Calculated properties

tetragonal Cu2MoSe4 [#121] by optB86b-vdW -> V/N 23.2 Å³ per atom
L21 Ni2ZrAl by DFT (PBE) -> volumetric mass density 6.80 g/cc, E_compound − E_competing phases -14 meV atom⁻¹, cohesion energy 5.40 eV/atom, density of states at the Fermi energy 0.84 per eV per atom
rhombohedral MgCd3 [#166] by r2SCAN meta-GGA -> V/N 21.7 Å³ per atom; vs experiment: MgCd3 (P63/mmc): volume 21.22 Å³/atom (diffraction)
rhombohedral Na3Ti4F18 [#148] by r2SCAN meta-GGA -> volumetric mass density 2.29 g/cc, E_compound − E_competing phases 35 meV atom⁻¹, cohesion energy 5.02 eV/atom
tetragonal TlAgSe [#129], temperature: 300, doping: 20 by a constant relaxation time in r²SCAN with spin-orbit coupling -> constant-relaxation-time thermoelectric power for 10²⁰ electrons/cm³ at 300 K -81 uV/K, p-type Seebeck coefficient S (CRTA, p = 10²⁰ cm⁻³, T = 300 K) 253 uV/K
orthorhombic Li2CuO2 [#71] by HSE06 hybrid DFT -> calculated band gap 3.48 eV
rhombohedral Pt6Ga2Al7 [#148] by DFT-LDA -> E_form -0.93 eV/atom
O3-LiCrO2 by G₀W₀@HSE06 -> minimum spin-conserving direct band gap (HSE06+G0W0) 5.68 eV, CBM exchange splitting (G0W0, HSE06 starting point) 0.00 eV, G₀W₀(HSE06) fundamental gap 5.63 eV, splitting between majority- and minority-spin valence band edges in HSE06-based G0W0 0.00 eV
LiWN2 [P63/mmc] by DFT (PBE) -> V/N 9.8 Å³ per atom
tetragonal KVMoF6 [#99] by r²SCAN+U+rVV10 -> maximum local magnetic moment 2.23 μB, μ_0M 0.00 T, energy of the lowest non-ferromagnetic order relative to the ferromagnetic state -53.3 meV per magnetic atom
monoclinic LaCl2F [#15], no spin by r2SCAN meta-GGA -> volumetric mass density 3.94 g/cc, cohesion energy 5.20 eV/atom
monoclinic MnVF4 [#3] by r²SCAN+U -> net magnetic moment μ 0.11 Bohr magnetons per atom
rhombohedral InCr3S6 [#146] by r2SCAN meta-GGA -> calculated band gap 1.03 eV
InAcO3 [Pnma] by r2SCAN meta-GGA -> volumetric mass density 8.79 g/cc, E_compound − E_competing phases -63 meV atom⁻¹, cohesion energy 5.68 eV/atom
tetragonal BaCl2F8 [#97] by HSE06 hybrid DFT -> calculated direct gap E_g^dir 5.58 eV
RbLiZrF6 [Cmcm] by r2SCAN meta-GGA -> E_form -3.62 eV/atom
HfFe2Si2 [Pbcm] by DFT (PBE) -> rigidity modulus 100 GPa, Young's modulus E 255 GPa
KYCu2O4 [P4/mmm] by r2SCAN meta-GGA -> V/N 13.0 Å³ per atom
orthorhombic UCoSi2 [#63], no spin by r2SCAN meta-GGA -> volumetric mass density 9.54 g/cc, cohesion energy 5.33 eV/atom, density of states at the Fermi energy 1.319 per eV per atom
Cs3AuPb2Ge2 [Pmmn] by HSE06 hybrid DFT -> calculated band gap 1.04 eV
Rb2Cu2TiS4 [P42/mcm] by HSE06 hybrid DFT -> calculated band gap 2.61 eV; vs experiment: band gap 2.19 eV (optical absorption)
monoclinic VF4 [#14] by r²SCANh -> E_form -3.19 eV/atom; vs experiment: formation enthalpy -1343 kJ/mol (298 K)
tetragonal Ni2(PO4)F [#141] by r²SCAN+U -> volumetric mass density 4.36 g/cc
Cu3PS4 [P-43m] by r²SCANh -> net magnetic moment μ 0.00 Bohr magnetons per atom
KRe3O2N4 [Cm] by r²SCAN+rVV10 -> rigidity modulus 54 GPa, Young's modulus E 139 GPa
hexagonal Rh6IrB3 [#186] by r2SCAN meta-GGA -> volumetric mass density 12.02 g/cc, E_compound − E_competing phases 40 meV atom⁻¹, cohesion energy 6.08 eV/atom, density of states at the Fermi energy 0.86 per eV per atom
hexagonal NaLuPb [#194] by r2SCAN meta-GGA -> rigidity modulus 31 GPa, Young's modulus E 77 GPa
orthorhombic Zr3AlN [#63] by r²SCAN+rVV10 -> V/N 17.4 Å³ per atom
BaYCuCoO5 [P4/nmm] by r2SCAN meta-GGA -> volumetric mass density 6.32 g/cc, E_compound − E_competing phases 19 meV atom⁻¹, cohesion energy 5.51 eV/atom
tetragonal Sc2BC2 [#139] by r2SCAN meta-GGA -> volumetric mass density 3.50 g/cc, E_compound − E_competing phases -23 meV atom⁻¹, cohesion energy 6.60 eV/atom, density of states at the Fermi energy 0.35 per eV per atom
tetragonal HgGa2GeP4 [#121] by r2SCAN meta-GGA -> net magnetic moment μ 0.00 Bohr magnetons per atom
La2Ni2Zn [Immm] by r2SCAN meta-GGA -> V/N 20.3 Å³ per atom